DFT results

[HSEsol] zinc-blende gallium mononitride: a-axis lattice constant = 4.465 Å; vs experimental value: a = 4.52 Å (β)
[BLYP] Heusler Ru2HfSn in Fm-3m: a-axis lattice constant = 6.541 Å
[PBE0] sillenite TiBi12O20: a-axis lattice constant = 10.235 Å; vs experimental value: a = 10.176 Å (γ, bcc sillenite)
[rev-vdW-DF2] hexagonal zinc(II) sulfide: a-axis lattice constant = 3.819 Å, lattice constant c = 6.272 Å; vs experimental value: a = 3.819, c = 6.246 Å (wurtzite)
[HSE06] fcc copper: a-axis lattice constant = 3.632 Å; vs experimental value: a = 3.615 Å (fcc)
[optB86b-vdW] bismuth selenide iodide in Pnma, no. 62: a-axis lattice constant = 8.730 Å, b = 4.223 Å, lattice constant c = 10.664 Å; vs experimental value: a = 8.707, b = 4.22, c = 10.584 Å (on the paper's own axes)
[AM05] CsCl-type iron monoaluminide: a-axis lattice constant = 2.845 Å; vs experimental value: a = 2.908 Å (CsCl type, powder diffraction)
[revTPSS] Pd2ZrGa in Fm-3m: a-axis lattice constant = 6.377 Å; vs experimental value: a = 6.375 Å (polycrystal, powder XRD)
[vdW-DF-cx] hexagonal lanthanum oxysulphide in P-3m1, no. 164: a-axis lattice constant = 4.025 Å, lattice constant c = 6.890 Å; vs experimental value: a = 4.04, c = 6.89 Å (Ce2O2S type)
[LDA] Fe4Bi2O9 in Pbam, no. 55: a-axis lattice constant = 7.523 Å, b = 8.178 Å, lattice constant c = 5.762 Å; vs experimental value: a = 7.94, b = 8.44, c = 6.01 Å (diffraction, on the paper's own axes)
[PBE0] potassium red bronze (Mo3KO9): a-axis lattice constant = 15.243 Å, b = 7.630 Å, lattice constant c = 6.398 Å, beta = 92.72 degrees
[r²SCAN0] dwornikite (NiSO4·H2O): a-axis lattice constant = 6.744 Å, b = 7.647 Å, lattice constant c = 7.379 Å, beta = 116.74 degrees; vs experimental value: a = 6.829, b = 7.605, c = 7.463 Å (monoclinic kieserite type (alpha), single crystal, 293 K, C2/c setting, single-crystal XRD, on the paper's own axes)
[vdW-DF2] defect chalcopyrite In2HgTe4: a-axis lattice constant = 6.595 Å, lattice constant c = 13.081 Å; vs experimental value: a = 6.186, c = 12.37 Å (defect chalcopyrite (uncertain), 298 K)
[r²SCAN+D3] LaCuOS in P4/nmm: a-axis lattice constant = 3.961 Å, lattice constant c = 8.459 Å; vs experimental value: a = 3.999, c = 8.53 Å (X-ray diffraction)
[optB86b-vdW] Ni13Nd3B2 in P6/mmm, no. 191: a-axis lattice constant = 4.994 Å, lattice constant c = 10.876 Å; vs experimental value: a = 5.023 Å (298 K)
[r²SCAN] L12 Cu3Au in Pm-3m: a-axis lattice constant = 3.732 Å; vs experimental value: a = 3.748 Å (L1_2, 298 K)